{"compound": "Sc2CuSiN4", "space_group": "P-6m2, #187", "method": "PET-OMat-S (machine-learned potential)", "minimum optical phonon frequency ω_min at the Γ point (imaginary modes negative) [cm^-1]": 110.2}
{"compound": "MgSnO2", "space_group": "P4/nmm, #129", "method": "HSE06@PBE", "computed lowest direct bandgap [eV]": 2.781}
{"compound": "β′-AgZn", "method": "PBE+D3(BJ)", "electronic density of states near the Fermi level (within about 0.2 eV) [states/eV per atom]": 0.241, "⟨vF⟩ [10⁵ m/s]": 14.12}
{"compound": "ZnCd2F2Br4", "space_group": "P4/mmm, #123", "method": "PET-MAD-S 1.6 (machine-learned potential)", "arithmetic mean of the Voigt and Reuss shear moduli [GPa]": 11.05, "Young's modulus (Voigt–Reuss–Hill average) [GPa]": 29.88, "maximum zone-centre vibrational frequency of the computational cell [cm^-1]": 563.0, "configurational energy (I4/mmm ordering taken as zero) [meV atom⁻¹]": -28.63, "Poisson's ratio (Voigt–Reuss–Hill average)": 0.352}
{"compound": "Fe", "space_group": "I4/mmm, #139", "observed": "Fe (Im-3m): volume 11.78 Å³/atom (298 K, diffraction)", "method": "SevenNet-l3i5 (machine-learned potential)", "remark": "doubtful", "mean atomic volume [A^3/atom]": 10.7}
{"compound": "ordered CuIn0.5Al0.5O2", "space_group": "P-3m1, #164", "method": "r²SCAN+D3(BJ)", "computed Eg [eV]": 1.06}
{"compound": "ScBN2", "space_group": "P-6m2, #187", "method": "rVV10", "mean atomic volume [A^3/atom]": 14.7}
{"compound": "ordered Mg0.25Zn0.75O", "space_group": "P3m1, #156", "method": "r2SCAN", "formation enthalpy [eV per atom]": -1.98}
{"compound": "LaTiO3", "space_group": "P3m1, #156", "observed": "LaTiO3 (orthorhombic, Pnma): ordered moment 0.46 μB (for Ti)", "method": "HSEsol", "maximum spin magnetic moment on a single atom [μB]": 0.676}
{"compound": "Ba4PbTi5O15", "space_group": "P4/mmm", "system": "-1.5% uniaxial strain along [110]", "method": "MACE-MPA-0 (machine-learned potential)", "ΔE vs. the undeformed cell [meV atom⁻¹]": 2.463, "tension-positive uniaxial stress [GPa]": -4.082}
{"compound": "Cr3C2N", "space_group": "P-62m, #189", "system": "biaxially strained by +1.6% in the (0001) plane, cell otherwise fixed", "method": "PBE", "remark": "doubtful", "electronic density of states near the Fermi level (within about 0.2 eV) [states/eV per atom]": 0.414, "ΔE vs. the undeformed cell [meV atom⁻¹]": 9.429, "mean in-plane stress (negative in compression) [GPa]": 11.91}
{"compound": "W2MoO9", "space_group": "Cmmm", "system": "+0.75% shear strain between [001] and [010]", "method": "PBEsol", "ΔE vs. the undeformed cell [meV atom⁻¹]": 0.152, "shearing stress (τ) [GPa]": 0.431}
{"compound": "Ag3Cu4Al3", "space_group": "P3m1", "system": "+4.5% biaxial strain in the (0001) plane", "method": "PBEsol", "mean atomic volume [A^3/atom]": 14.9}
{"compound": "BaScInSi2", "space_group": "Cmmm, #65", "method": "PBE", "mass per unit volume [g/cm³]": 4.652, "mean nearest-neighbour distance [Å]": 2.788, "lattice parameter along the a axis [Å]": 10.98, "b lattice parameter [Å]": 12.05, "lattice parameter c [Å]": 3.812, "mean Sc-site bond distance (CN = 6) [Å]": 2.840}
{"compound": "AgGa2S4", "space_group": "I4/mmm", "method": "PBE", "electronic density of states near the Fermi level (within about 0.2 eV) [states/eV per atom]": 0.602}
{"compound": "BaCd2P2", "space_group": "P-3m1, #164", "method": "r2SCAN", "average electron effective mass [m0]": 0.15}
{"compound": "YAlN2", "space_group": "P3m1, #156", "method": "PBE+D2", "hole effective mass mh* harmonically averaged over directions [m0]": 1.889}
{"compound": "Sn2O", "space_group": "I41/amd, #141", "method": "MACE-MPA-0 (machine-learned potential)", "mean atomic volume [A^3/atom]": 19.6}
{"compound": "FePtNiGa", "space_group": "F-43m, #216", "method": "MACE-MPA-0 (machine-learned potential)", "mean atomic volume [A^3/atom]": 13.6}
{"compound": "Pb2ZrTiO6", "space_group": "Pmm2", "method": "SevenNet-l3i5 (machine-learned potential)", "mean atomic volume [A^3/atom]": 14.5}
{"compound": "WSi2", "space_group": "P6/mmm, #191", "observed": "WSi2 (I4/mmm): volume 13.48 Å³/atom (diffraction)", "method": "MACE-MPA-0 (machine-learned potential)", "mean atomic volume [A^3/atom]": 13.8}
{"compound": "PbC", "space_group": "P63/mmc, #194", "method": "PBE", "electronic density of states near the Fermi level (within about 0.2 eV) [states/eV per atom]": 0.472, "⟨vF⟩ [10⁵ m/s]": 6.997}
{"compound": "ordered W0.5Mo0.5", "space_group": "Cmmm, #65", "method": "PBE", "electronic density of states near the Fermi level (within about 0.2 eV) [states/eV per atom]": 0.545, "⟨vF⟩ [10⁵ m/s]": 7.569}
{"compound": "Zn2ScAl3O8", "space_group": "Cm, #8", "method": "SevenNet-l3i5 (machine-learned potential)", "arithmetic mean of the Voigt and Reuss shear moduli [GPa]": 69.01, "Young's modulus (Voigt–Reuss–Hill average) [GPa]": 183.6}
{"compound": "ordered Cd0.375Zn0.625S", "space_group": "P3m1, #156", "method": "SevenNet-l3i5 (machine-learned potential)", "mean atomic volume [A^3/atom]": 22.4}
{"compound": "NiO", "space_group": "R-3m, #166", "observed": "NiO (Fm-3m): volume 9.12 Å³/atom (diffraction)", "method": "WC", "mean atomic volume [A^3/atom]": 8.8}
{"compound": "hexagonal BN", "system": "biaxially strained by +1% in the (0001) plane, cell otherwise fixed", "method": "rev-vdW-DF2", "mean nearest-neighbour distance [Å]": 1.464, "shortest N nearest-neighbour distance [Å]": 1.464, "largest N–ligand distance in the first coordination shell [Å]": 1.464}
{"compound": "InGa2B2P5", "space_group": "I-4m2, #119", "method": "PBEsol", "formation enthalpy [eV per atom]": -0.11}
{"compound": "HfSeN2S", "space_group": "I-4m2", "method": "PBEsol", "electronic density of states near the Fermi level (within about 0.2 eV) [states/eV per atom]": 0.548}
{"compound": "CoSi", "space_group": "Fm-3m, #225", "method": "rSCAN", "mean atomic volume [A^3/atom]": 12.5}
{"compound": "Ba2ZnBiSb", "space_group": "Ima2, #46", "system": "+1.2% isotropic strain within the (100) plane", "method": "PBE", "largest Bi–ligand distance in the first coordination shell [Å]": 2.897, "perpendicular strain ε⊥ along the (100) normal [%]": -0.530}
{"compound": "Sr2ZrGeO6", "space_group": "Pmm2, #25", "method": "LDA", "computed Eg [eV]": 1.96}